hexagonal Mn2 Ni1 Sb1 Zn1 in P-6m2 by r2SCAN → density 7.29 g/cm³, energy relative to competing phases 45 meV/atom, cohesive energy of the solid 3.25 eV atom⁻¹, electronic density of states at the Fermi level N(E$_F$) 0.36 per eV per atom
orthorhombic lithium orthotantalate in Pnma by HSE06 → mean atomic volume 12 Å3/atom [lab value: Li3TaO4 (C2/c): volume = 9.43 Å³/atom (293 K, diffraction)]
trigonal B2 Eu1 F2 O3 in P31m by r2SCAN → density 5.46 g/cm³, energy relative to competing phases 34 meV/atom, cohesive energy of the solid 6.24 eV atom⁻¹
orthorhombic N1 Se1 Ta1 in Pmmn by r²SCAN+rVV10 → mean atomic volume 19 Å3/atom
tetragonal Be3 Ir1 in I4/mmm by PBEsol → density 9.56 g/cm³, electronic density of states at the Fermi level N(E$_F$) 0.26 per eV per atom
monoclinic ditellurium chloride in C2/m by r2SCAN → mean atomic volume 34 Å3/atom
triclinic Gd4 O12 Zr3 in P-1 by r2SCAN → density 6.99 g/cm³, energy relative to competing phases -25 meV/atom, cohesive energy of the solid 7.31 eV atom⁻¹
ThZrO4 in C2/c by HSE06 → E$_{form}$ -3.8 eV atom⁻¹